With PBEsol, we obtain for SrRuRhP2 (I-4m2) an incompressibility of 96 GPa.

With LDA, we obtain for hexagonal boron nitride (under uniaxial strain of +1.5% in the [1-100] direction) a ΔE vs. the undeformed cell of 5.180 meV per atom and a stress along the uniaxial loading direction (positive for tension) of 12.57 GPa.

With r2SCAN, we obtain for A15 niobium-tin (under uniaxial strain of +0.8% in the [001] direction) an atomic volume of 18.7 Å^3/atom. Experiment gives unstrained Nb3Sn (Pm-3n) a volume of 18.64 Å³/atom (diffraction).

With r2SCAN+D3(BJ), we obtain for AgPS (Pnma, orthorhombic) (under an applied pressure of 1.5 GPa) a computed direct gap E<sub>g</sub>,dir of 0.447 eV.

Calculations on Ba<sub>4</sub>MgAl (P4/mmm, tetragonal) with SevenNet-0 (machine-learned potential) yield a Hill shear modulus of 4.65 GPa, an E<sub>Hill</sub> of 12.61 GPa, a second-order elastic constant C<sub>11</sub> of 23.23 GPa, a second-order elastic constant C<sub>12</sub> of 7.96 GPa, a second-order elastic constant C<sub>13</sub> of 10.81 GPa and a second-order elastic constant C<sub>33</sub> of 28.74 GPa.

Calculations on Bi2Se3 (P21/m) with CAM-B3LYP yield a computed band gap E<sub>g</sub> of 3.77 eV. Measurements on Bi2Se3 (phase not stated) find a band gap of 0.3 eV (approximate value).

With r2SCAN, we obtain for Ta<sub>3</sub>Be<sub>2</sub> (P4/mbm, tetragonal) a computed band gap E<sub>g</sub> of 0.00 eV. In experiments on it, the band gap is 0 eV (tetragonal, a metal, no gap).

With SevenNet-0 (machine-learned potential), we obtain for Zr<sub>4</sub>InO<sub>2</sub>S (P-6m2, hexagonal) (remark: without LO-TO splitting) a highest optical phonon frequency at Γ of 409 1/cm.

Calculations on ordered SnS<sub>1.75</sub>Te<sub>0.25</sub> (Pm, monoclinic) with HSE06+D3(BJ) yield a formation enthalpy of -0.53 eV/atom.

Calculations on Ca2SiO4 (Pbam) with PBEsol yield an aggregate shear-wave velocity V<sub>S</sub> of 4.788 km/s and a Debye temperature from elastic constants of 713.4 K.

With PET-OMAD-S (machine-learned potential), we obtain for Cu3InGa2Te6 (Cm) a formation enthalpy of -0.17 eV/atom.

Calculations on GaAlSb2 (I-42d) with LDA yield a formation enthalpy of -0.15 eV/atom.

Calculations on NiHfN<sub>2</sub> (I4<sub>1</sub>/amd, tetragonal) with PBEsol (remark: not the ground state; doubtful) yield a formation enthalpy of -0.80 eV/atom.

Calculations on PtPd (Pmmn, orthorhombic) with PET-OMAD-S (machine-learned potential) yield an atomic volume of 14.7 Å^3/atom.

Calculations on RuCo<sub>2</sub>NiSi<sub>8</sub> (P4/mmm, tetragonal) ((001) biaxial strain, ε = +3%) with PBEsol yield a D(E) averaged from about 0.4 eV below to about 0.4 eV above E<sub>F</sub> of 0.392 states/eV per atom and an average in-plane stress (σ<sub>xx</sub> + σ<sub>yy</sub>)/2 (tensile > 0) of 4.029 GPa.

With PBEsol, we obtain for LiSr<sub>2</sub>CuO<sub>4</sub> (P4/mmm, tetragonal) an atomic volume of 12.9 Å^3/atom.